[SCAN] Sc in Fm3̄m, (111) slab, 5.4 Å slab: work function = 3.69 eV [lab value: Sc (P63/mmc): work function 3.5 eV]
[r²SCAN] CaPd₅ in P6/mmm, substitutional Au on the Pd site (Au_Pd) (8-fold site), 1 in every 30 substituted: substitution energy = -0.26 eV